First-principles data

monoclinic AgNCO (P21/m, no. 11)
functional: r2SCAN+D3(BJ)
lattice constant a: 3.295 Å
b: 6.150 Å
c-axis length: 5.610 Å
measured: a = 5.474, b = 6.378, c = 3.417 Å (neutron powder diffraction, on the paper's own axes)

orthorhombic InAlPSb (P2221, no. 17), As_Sb defect, 1 in 8
functional: DFT-r2SCAN
lattice constant a: 5.995 Å
b: 5.997 Å
c-axis length: 5.977 Å
avg. dopant–NN distance (4 neighbors): 2.555 Å
ΔV_atom/V_atom: -1.498 %